Calculated properties

According to SevenNet-0 (machine-learned potential), tetragonal TiNbCN (I4₁md) has a second-order elastic constant C44 of 97.73 GPa, a Poisson's ratio (Voigt–Reuss–Hill average) of 0.287, a longitudinal sound speed in the polycrystalline material of 8.380 km s⁻¹, a transverse elastic wave velocity in the polycrystal of 4.583 km s⁻¹ and a θ_D from elastic constants of 692.6 K. Experimentally, TiNbCN (alloy, Fm-3m) has a Poisson's ratio of 0.22 (sound velocity).

According to LDA, a P dopant on a Si site (P_{Si}) in monoclinic Ge₇Si (P2₁/m) (1 in every 6 substituted) has a theoretical energy gap between occupied and unoccupied states of 0.000 eV.